Calculated properties

compound; space group; theory; remark; result; experimental value
hexagonal InN(10-10) grown on tetragonal MgF2(101); -; r2SCAN+rVV10; -; "interfacial work of separation 0.676 J m⁻²; minimum distance across the interface d_min 2.16 angstrom; interface dipole barrier -0.345 eV"; -
Al2O3(0001) (corundum structure) covered by NiAl(110); -; r2SCAN+rVV10; this method failed a lab check: a work of adhesion's change between two substrates; "interfacial work of separation 1.44 J m⁻²; work of adhesion (capped at twice the metal surface energy) 1.44 J m⁻²; equilibrium contact angle 106 °"; -
Fm-3m VH2(111) on Cc Cu2SiSe3(010); -; r2SCAN+rVV10; -; "minimum distance across the interface d_min 1.69 angstrom; interface dipole barrier -0.199 eV"; -
R-3m CuGaO2(01-12) on I-4 ZnIn2Te4(100); -; r2SCAN+rVV10 with HSE06 band edges; -; "valence band offset (CuGaO2 relative to ZnIn2Te4) 0.309 eV; conduction band offset (CuGaO2 relative to ZnIn2Te4) 1.30 eV"; -
MnCoGa; I4mm; r2SCAN; -; volume 12.8 Å3/atom; -
zincblende InN; -; r2SCAN; -; B0 139 GPa; InN (P63mc): bulk modulus 125.5 GPa (powder, x-ray diffraction in a diamond-anvil cell)
F-43m ZnS(110) on Pm-3m SrTiO3(110); -; r2SCAN+rVV10; -; "interfacial work of separation 1.10 J m⁻²; minimum distance across the interface d_min 2.01 angstrom; interface dipole barrier 1.58 eV"; -
P41212 TeO2(100) on R-3c ScBO3(10-14); -; r2SCAN+rVV10; -; "interfacial work of separation 0.706 J m⁻²; minimum distance across the interface d_min 2.13 angstrom; interface dipole barrier -0.803 eV"; -